{"compound": "rock-salt ScBi", "space_group": "Fm-3m", "system": "(110) surface, 14.7 Å film", "method": "GGA-PBEsol", "surface energy σ [J/m^2]": 1.04}
{"compound": "CaMgO4", "space_group": "P21/c", "method": "MACE-MPA-0+D3(BJ) (machine-learned potential)", "cell volume per atom [Å3/atom]": 11.3}
{"compound": "NbWTe4", "space_group": "P-6m2, no. 187", "system": "neutral tungsten on the tellurium site (next to 3 Nb), 24-atom cell, from the pure elements", "method": "DFT-LDA", "remark": "doubtful: it includes the strain energy of another functional's geometry", "ΔE_f [eV]": 3.88}
{"compound": "C40 NbSi2 (0001)", "space_group": "P6_222, no. 180", "system": "11.0 Å film", "method": "PET-OMAD-S (machine-learned potential)", "surface energy σ [J/m^2]": 2.13}
{"compound": "alpha-SnO", "space_group": "P4/nmm, no. 129", "system": "2D sheet, 5 layers", "experimental value": "SnO (P4/nmm): optical gap = 4.2 eV (nanostructure, 1 layer, electron energy-loss onset)", "method": "rev-vdW-DF2", "computed bandgap [eV]": 0.41}
{"compound": "CdZnSeTe (11-20)", "space_group": "R3m, no. 160", "system": "4.4 Å film", "method": "WC", "electron affinity χ [eV]": 3.23}
{"compound": "LaB6", "space_group": "Pm-3m, no. 221", "experimental value": "volume = 10.26 Å³/atom (diffraction)", "method": "r2SCAN meta-GGA", "cell volume per atom [Å3/atom]": 10.2}
{"compound": "SrPt2", "space_group": "Fd-3m", "system": "Ta substituting for Sr, 1 in 8", "method": "rev-vdW-DF2", "average DOS within approximately ±0.4 eV of the Fermi level [states/eV per atom]": 0.588}
{"compound": "ScZrGa2Ge2 (010)", "space_group": "Amm2, no. 38", "system": "3.9 Å film", "method": "GGA-PBEsol", "remark": "doubtful", "average DOS within approximately ±0.2 eV of the Fermi level [states/eV per atom]": 0.625}
{"compound": "Ga3AlP2As2", "space_group": "Cm, no. 8", "method": "HSE06@PBE", "computed bandgap [eV]": 1.82}
{"compound": "Ti3Sn", "space_group": "Cmcm", "system": "(001) surface, 4.7 Å film", "method": "GGA-PBEsol", "average DOS within approximately ±0.2 eV of the Fermi level [states/eV per atom]": 1.926}
{"compound": "MnP-type PtSi (100)", "system": "8.4 Å film", "method": "GGA-PBEsol", "average DOS within approximately ±0.2 eV of the Fermi level [states/eV per atom]": 0.325}
{"compound": "TaSnS4", "space_group": "P2/m", "system": "neutral Sn interstitial, 24-atom cell", "method": "optB88-vdW", "average DOS within approximately ±0.4 eV of the Fermi level [states/eV per atom]": 0.319}
{"compound": "Cd2Zn2Se3S", "space_group": "Fmm2, no. 42", "method": "HSE06@PBE", "computed bandgap [eV]": 1.84}
{"compound": "Sn3Ge6Se4S2Te3", "space_group": "Cm, no. 8", "method": "GLLB-SC", "computed bandgap [eV]": 0.82}
{"compound": "Co2IrPtNi4Si8", "space_group": "Pm, no. 6", "method": "PET-OMat-S (machine-learned potential)", "transverse elastic wave velocity in the polycrystal [km s⁻¹]": 3.111, "θ_D from elastic constants [K]": 442.5}